{"formula": "NbSeTe", "sg": "P63mc", "xc": "DFT (LDA)", "remark": "doubtful: it includes the strain energy of another functional's geometry", "total energy minus that of the P-6m2 configuration in which 35% of pairs are unlike [meV atom⁻¹]": -5.892}
{"formula": "BaMnGe", "sg": "P4/nmm", "case": "-0.8% biaxial strain in the (001) plane", "xc": "DFT-PBE", "magnetic moment [Bohr magnetons per atom]": 0.00}
{"formula": "niobium arsenide", "sg": "I41md, tetragonal", "xc": "DFT-PBE", "remark": "doubtful", "shear modulus (VRH average) [GPa]": 73.66, "modulus of elasticity (Hill average) [GPa]": 191.8, "single-crystal elastic constant C11 [GPa]": 257.9, "single-crystal elastic constant C12 [GPa]": 143.8, "single-crystal elastic constant C13 [GPa]": 116.3, "single-crystal elastic constant C33 [GPa]": 202.0}
{"formula": "TiTaC2", "sg": "R-3m, rhombohedral", "xc": "WC", "D(E_F) [states/eV per atom]": 0.298, "average Fermi velocity [10⁵ m/s]": 7.288}
{"formula": "alpha-Ga2O3", "sg": "R-3c", "case": "+2.4% biaxial strain in the (0001) plane", "xc": "DFT-r2SCAN", "volume [Å³/atom]": 9.9, "experiment": "unstrained Ga2O3 (C2/m): volume 10.44 Å³/atom (273 K, diffraction)"}
{"formula": "BST50", "sg": "I4mm, tetragonal", "case": "(001) biaxial strain, ε = +2.4%", "xc": "DFT-PBEsol", "average electron effective mass [m0]": 0.59}
{"formula": "Hf4CoP", "sg": "P4/mcc, tetragonal", "xc": "DFT-PBE", "largest local magnetic moment (spin contribution) [μ_B]": 0.000}
{"formula": "cristobalite-type boron arsenate", "sg": "I-4, tetragonal", "case": "(110) biaxial strain, ε = +3%", "xc": "DFT-PBEsol", "remark": "without LO-TO splitting", "highest optical phonon frequency at Γ [cm^-1]": 940}
{"formula": "Pb2NiN2", "sg": "I4/mmm, tetragonal", "case": "at 4 GPa", "xc": "DFT (LDA)", "average DOS within approximately ±0.2 eV of the Fermi level [states/eV per atom]": 0.809}
{"formula": "nickel monosilicide", "sg": "Pmmn, orthorhombic", "xc": "DFT-PBE", "remark": "without LO-TO splitting", "highest optical phonon frequency at Γ [cm^-1]": 400, "experiment": "NiSi (Pnma): highest zone-centre phonon 398 cm⁻¹ (film, Raman scattering at room temperature)"}
{"formula": "Ba2TiSnO6", "sg": "Fm-3m", "xc": "r²SCAN+rVV10", "remark": "doubtful: it includes the strain energy of another functional's geometry", "E_form [eV atom⁻¹]": -3.04}
{"formula": "Zn2InAl3O8", "sg": "R-3m, rhombohedral", "xc": "DFT-PBEsol", "single-crystal elastic constant C13 [GPa]": 105.8, "single-crystal elastic constant C33 [GPa]": 373.1, "single-crystal elastic constant C44 [GPa]": 78.22, "Poisson's ratio (Voigt–Reuss–Hill average)": 0.285, "longitudinal sound velocity v_l (polycrystalline) [km/s]": 7.595, "speed of sound (shear waves, polycrystal) [km/s]": 4.161}
{"formula": "Li2TiO3", "sg": "C2/c", "xc": "DFT-HSE06", "calculated min. direct gap [eV]": 4.070}
{"formula": "AlB5N6", "sg": "Amm2, orthorhombic", "case": "at 4.5 GPa", "xc": "DFT (LDA)", "remark": "doubtful", "harmonic average of the effective mass of holes over crystal directions [m0]": 1.152}
{"formula": "NaSrP", "sg": "P-62m, hexagonal", "case": "(0001) biaxial strain, ε = +0.5%", "xc": "PET-MAD-S 1.6 (machine-learned potential)", "E_strain [meV atom⁻¹]": 0.327, "mean in-plane normal stress in the tension-positive convention [GPa]": 0.411}
{"formula": "SnZrWS6", "sg": "P3m1", "xc": "rev-vdW-DF2", "calculated density [g cm⁻³]": 5.174, "average nearest-neighbor distance [Å]": 2.524, "a-axis lattice constant [Å]": 3.534, "c-axis length [Å]": 17.39, "average nearest-neighbor distance at the 3-coordinate S site [Å]": 2.524}